Sr2(HF)2(HF2)2(PF6)F (P4122): theory against experiment

### Volume
| source | value | notes |
|---|---|---|
| r2SCAN | 12.17 Å³/atom | calculated |
| lab | 12.18 Å³/atom | diffraction |